{"compound": "PtGeS", "space_group": "Pca2₁", "system": "temperature: 300, grain: 20", "method": "Boltzmann equation in PET-MAD, on a structure that the potential relaxed and DFT didn't", "coherence fraction κ_C/κ_L at 300 K (MLIP, BTE) [%]": 0.00, "4ph share of the total scattering rate of heat-carrying phonons at 300 K (phonon BTE with an ML potential) [%]": 3.0, "phonon mean free path at 50% cumulative lattice thermal conductivity at 300 K (BTE, machine-learning potential) [nm]": 137.2, "lattice thermal conductivity κ_a at 300 K (Boltzmann transport, ML potential) [W m-1 K-1]": 26.08, "lattice thermal conductivity along the b axis at 300 K from the Boltzmann transport equation with a machine-learning potential [W m-1 K-1]": 20.84, "κ_ph ∥ c (300 K, BTE, ML potential) [W m-1 K-1]": 27.43}
{"compound": "rutile germania", "space_group": "P4₂/mnm", "method": "first-order quasi-harmonic phonons in HSE06 (with r²SCAN's k-mesh correction)", "V(300 K) from first-order QHA with HSE06 [Å^3/atom]": 9.36, "fraction of the positive contribution to thermal expansion canceled by modes with negative Grüneisen parameters at 300 K (HSE06) [%]": 0.00, "linear thermal expansion coefficient along the a axis at 300 K (HSE06) [10⁻⁶/K]": 6.9, "HSE06 α_b at 300 K [10⁻⁶/K]": 6.9, "axial TEC (1/c)(dc/dT) at 300 K from HSE06 [10⁻⁶/K]": 1.7, "HSE06 minimum directional coefficient of thermal expansion α_min at 300 K [10⁻⁶/K]": 1.7, "expt.": "volume 9.22 Å³/atom (diffraction), linear thermal expansion coefficient 7.01 10⁻⁶/K (tetragonal, in the basal plane, 300 K), linear thermal expansion coefficient 1.7 10⁻⁶/K (rutile, along c, 298 K)"}
{"compound": "Sc2VMoC4", "space_group": "P63/mmc", "system": "(10-12) surface", "method": "DFT (PBEsol)", "E_surf [J/m2]": 2.30}
{"compound": "Ti3BeB5", "space_group": "Pmma", "method": "DFT (r2SCAN)", "incompressibility [GPa]": 234}